Calculated properties

Within r²SCAN, HfOS (hafnium oxysulfide) [P2₁3, no. 198] is found to have a calculated E_gap of 3.27 eV.
ZnO (zinc oxide) was studied in GGA-PBE, where its calculated E_gap equals 0.72 eV. Measurements on it find a band gap of 3.37 eV (powder, 10 K, photoluminescence).
Within GGA-PBE, Fe₂Mn [P3̄m1, no. 164] (-4.5% isotropic strain within the (0001) plane) is found to have a calculated E_gap of 0.00 eV.
Within RPBE, rock salt erbium antimonide (ε_biax = +2% in the (111) plane, all other strains zero) is found to have a calculated E_gap of 0.00 eV.